Computed values

Q: What does PBEsol give for Mn₃Co₇ (101) (P4/mmm) (9.6 Å film) (remark: not the ground state; doubtful)?
A: The calculated bandgap energy is 0.00 eV.

Q: What does HSE06 give for Ti₂RhN (R3̄m)?
A: The calculated bandgap energy is 0.00 eV.

Task: estimate the HSE06 result for Sn2SeSC2N2F2 (Pmn21).
Answer: calculated bandgap energy 3.33 eV

Q: What does HISS give for Pd₂NiGe₄ (112̄0) (R3̄m) (9.6 Å film)?
A: The calculated bandgap energy is 0.00 eV.

Task: estimate the HSE06 result for La6In2Al (P-62m).
Answer: calculated bandgap energy 0.00 eV

Task: estimate the PBEsol result for WRh₄Pt₄ (110) (I4/mmm) (11.5 Å film).
Answer: calculated bandgap energy 0.00 eV

Task: estimate the HSE06 result for Sc2ZnAl2 (P4/mbm).
Answer: calculated bandgap energy 0.00 eV

Q: What does r²SCAN give for Cd₂Hg₂STe₃ (112̄0) (R3m) (9.0 Å film)?
A: The calculated bandgap energy is 1.28 eV.

Task: estimate the DD-RSH-CAM result for KNa7O4 (Imm2).
Answer: calculated bandgap energy 3.63 eV

Task: estimate the HSE06 result for Hf₂NiP (P2₁/m).
Answer: calculated bandgap energy 0.00 eV

Q: What does HSE06 give for Cd2ZnNAs (P21/m)?
A: The calculated bandgap energy is 0.00 eV.

Q: What does r2SCAN+D3(BJ) give for SrYAgSTe₂ (010) (Cmcm) (7.1 Å film)?
A: The calculated bandgap energy is 1.55 eV.

Q: What does SCAN+rVV10 give for Ta₂CrCo (P4/mmm)?
A: The calculated bandgap energy is 0.00 eV.

Q: What does PBEsol give for Cd₈Zn₂S₂Te₅Se₃ (C2)?
A: The calculated bandgap energy is 0.54 eV.

Task: estimate the HISS result for a (111) film of CmPd3 (about 7 Å thick, with Pb for the outermost Cm).
Answer: calculated bandgap energy 0.00 eV

Q: What does HISS+SOC give for BaMgBiF (P4/nmm)?
A: The calculated bandgap energy is 1.08 eV.
As measured, it has a band gap of 0.9 eV (LaOAgS-type (1111) tetragonal, powder, diffuse reflectance).